SbI5F6 (P-1): calculated and measured properties

### Volume
| source | value | notes |
|---|---|---|
| r²SCAN+rVV10 | 25.74 Å³/atom | calculated |
| expt. | 27.74 Å³/atom | diffraction |